Q: What does PBE give for LaMnFeIr2As12 in P-1?
A: The ρ is 8.270 g/cm³, the mean NN distance is 2.435 Å, the unit-cell parameter a is 7.360 Å, the b-axis lattice constant is 7.361 Å, the unit-cell edge length c is 7.366 Å and the mean Mn–neighbor distance (6 nearest neighbors) is 2.367 Å.

Task: estimate the PBEsol result for Sc3YGaN5 in Cmcm.
Answer: ρ 5.216 g/cm³, mean NN distance 2.178 Å, unit-cell parameter a 4.553 Å, b-axis lattice constant 22.40 Å, unit-cell edge length c 4.539 Å and mean Ga–neighbor distance (6 nearest neighbors) 2.246 Å

Task: estimate the PBEsol result for In2Ga2MgCdO8 in Pm.
Answer: ρ 6.133 g/cm³, mean NN distance 2.009 Å, unit-cell parameter a 5.850 Å, b-axis lattice constant 3.354 Å, unit-cell edge length c 8.962 Å and conventional-cell β 102.6 deg

Task: estimate the PBEsol result for Ga6As5N in P31m.
Answer: ρ 5.497 g/cm³, mean NN distance 2.239 Å, unit-cell parameter a 6.669 Å, unit-cell edge length c 6.328 Å, mean N–neighbor distance (4 nearest neighbors) 2.000 Å and mean As–neighbor distance (4 nearest neighbors) 2.450 Å

Q: What does PBEsol give for AlIn3P2AsSb in Cm?
A: The ρ is 4.864 g/cm³, the mean NN distance is 2.512 Å, the unit-cell parameter a is 14.67 Å, the b-axis lattice constant is 8.467 Å, the unit-cell edge length c is 8.470 Å and the conventional-cell β is 125.1 deg.

Task: estimate the LDA result for Ge18SnSi in Cm.
Answer: ρ 5.319 g/cm³, mean NN distance 2.432 Å, unit-cell parameter a 32.69 Å, b-axis lattice constant 4.018 Å, unit-cell edge length c 6.932 Å and conventional-cell β 94.22 deg

Task: estimate the PBE result for Hf2ZrTiO8 in P1.
Answer: ρ 7.516 g/cm³, mean NN distance 1.995 Å, unit-cell parameter a 5.095 Å, b-axis lattice constant 5.102 Å, unit-cell edge length c 5.361 Å and mean Zr–neighbor distance (7 nearest neighbors) 2.185 Å

Task: estimate the PBE result for Hf2Zr6C3N5 in C2.
Answer: ρ 8.476 g/cm³, mean NN distance 2.289 Å, unit-cell parameter a 6.540 Å, b-axis lattice constant 9.264 Å, unit-cell edge length c 6.534 Å and conventional-cell β 90.03 deg

Q: What does PBE give for NbW6 in Fmmm?
A: The ρ is 17.35 g/cm³, the mean NN distance is 2.756 Å and the mean Nb–neighbor distance (8 nearest neighbors) is 2.798 Å.

Task: estimate the PBEsol result for luzonite-type InGa3P4.
Answer: ρ 4.357 g/cm³, mean NN distance 2.387 Å, unit-cell parameter a 5.547 Å, mean Ga–neighbor distance (4 nearest neighbors) 2.371 Å and mean In–neighbor distance (4 nearest neighbors) 2.500 Å

Task: estimate the PBE result for AlGa3Sb4 in P-43m.
Answer: ρ 5.015 g/cm³, mean NN distance 2.689 Å, unit-cell parameter a 6.210 Å, mean Ga–neighbor distance (4 nearest neighbors) 2.689 Å and mean Al–neighbor distance (4 nearest neighbors) 2.689 Å

Q: What does PBE give for SrBiO2Cl in Cmcm?
A: The ρ is 5.774 g/cm³, the mean NN distance is 2.496 Å, the unit-cell parameter a is 5.794 Å, the b-axis lattice constant is 12.74 Å, the unit-cell edge length c is 5.675 Å and the mean Cl–neighbor distance (20 nearest neighbors) is 3.719 Å.
Measurements on it find a = 5.711, b = 12.408, c = 5.589 Å (powder X-ray diffraction, on the paper's own axes).

Q: What does PBEsol give for Hf3ZrSi4Se4 in I4mm?
A: The ρ is 8.199 g/cm³, the mean NN distance is 2.653 Å, the unit-cell parameter a is 5.028 Å, the unit-cell edge length c is 16.90 Å, the mean Zr–neighbor distance (9 nearest neighbors) is 2.798 Å and the mean Hf–neighbor distance (9 nearest neighbors) is 2.791 Å.

Task: estimate the PBE result for Al3GaH12 in R-3m.
Answer: ρ 1.419 g/cm³, mean NN distance 1.731 Å, unit-cell parameter a 6.442 Å, unit-cell edge length c 15.90 Å and mean Al–neighbor distance (6 nearest neighbors) 1.730 Å

Task: estimate the PBEsol result for Pb6SeSTe4 in Cmmm.
Answer: ρ 8.221 g/cm³, mean NN distance 3.068 Å, unit-cell parameter a 6.323 Å, b-axis lattice constant 18.84 Å, unit-cell edge length c 6.324 Å and mean Se–neighbor distance (6 nearest neighbors) 3.117 Å

Q: What does PBE give for corundum-type Ga2O3?
A: The ρ is 6.188 g/cm³, the mean NN distance is 1.952 Å, the unit-cell parameter a is 5.058 Å, the unit-cell edge length c is 13.62 Å and the mean Ga–neighbor distance (6 nearest neighbors) is 2.028 Å.
Experimentally, Ga2O3 (R-3c) has a density of 6.4762 g/cm³ (α (corundum type), 297 K, X-ray density) and a = 4.979, c = 13.429 Å (α (corundum type), 297 K, X-ray diffraction).